Computed values

compound	symmetry	case	method	mean atomic volume [Å³/atom]	measured
MgV3O6	P1	-	r2SCAN+U+rVV10	10.8	-
TaLiSiO₅	P2₁/c, monoclinic	-	DFT (r2SCAN)	11.9	volume = 11.91 Å³/atom (diffraction)
V₁₈Nb₁₈ScYC₃₈	R-3, rhombohedral	-	DFT (r2SCAN)	10.3	-
Cs2SiSe3	C2/m	-	r2SCAN+rVV10	36.2	-
HgTi	P4/nmm, tetragonal	spin-restricted	DFT (r2SCAN)	18.7	HgTi (P4/mmm): volume = 18.29 Å³/atom (diffraction)
PdNi₃La₂Sb₄	P-4m2, tetragonal	-	DFT (r2SCAN)	20.9	-
Mg₂OSe	Pmmn, orthorhombic	-	DFT (r2SCAN)	15.1	-
Ag₆Ba₂As₅	I4/mmm, tetragonal	-	DFT (r2SCAN)	22.8	-
VAl₂Mg₂LiO₈	Imm2, orthorhombic	-	r2SCAN+U	10.0	-
Ti₃GaN₃	P4/nmm, tetragonal	-	DFT (r2SCAN)	11.2	-
Hg₂Ta₃Zr₂C₄	P-3m1, trigonal	-	DFT-PBEsol	14.0	-
Sn₄Ba₅O₁₃	I4/mmm, tetragonal	-	DFT (r2SCAN)	14.8	-